B2 ScCu (Pm-3m)
functional: PET-OMAD-S (machine-learned potential)
shear modulus (Hill average): 40.73 GPa
Young's modulus (Hill average): 106.2 GPa
elastic constant C11: 126.0 GPa
elastic constant C12: 72.51 GPa
elastic constant C44: 53.98 GPa
Poisson's ratio (Hill average): 0.304

CaIrAu (Imma)
functional: r²SCAN+rVV10
volume: 19.0 Å³ per atom

Zn2SbV3O8 (R-3m)
functional: GGA-PBEsol
remark: not the ground state
bulk modulus: 154 GPa

LaCuO₃ (Pm3̄m, #221)
functional: LDA
volume: 11.0 Å³ per atom
measured: LaCuO3 (P4/mmm): volume 11.59 Å³/atom (diffraction)

ordered Sn₀.₁Ge₀.₃Si₀.₆ (Imm2, #44)
functional: SCAN
remark: doubtful: the gap is so narrow that the bands may be inverted
mean electron effective mass: 0.27 electron masses

HfZrCu₂Ga₂ (P6̄m2, #187), -0.5% [0001] uniaxial strain
functional: BEEF-vdW
density of states within about 0.4 eV of the Fermi level: 0.684 states/eV per atom
energy relative to the unstrained cell: 0.074 meV/atom
uniaxial stress, positive in tension: -0.431 GPa

LuPd₃Au (P1, #1)
functional: HSE
density of states within about 0.4 eV of the Fermi level: 0.381 states/eV per atom

P₄Se₂S₃ (C2/c, #15)
functional: HSE06+D3(BJ)
remark: doubtful
extinction coefficient at 589 nm: 0.354